Simulation summary

Ba4Mg2AgAuSn4 (space group Imm2) by PET-OMat-S (machine-learned potential) → volume 34.3 Å³/atom
AgAlSe2 (space group P3m1, No. 156) by PET-OMat-S (machine-learned potential) → volume 22.0 Å³/atom; vs experiment: AgAlSe2 (I-42d): volume 23.83 Å³/atom (diffraction)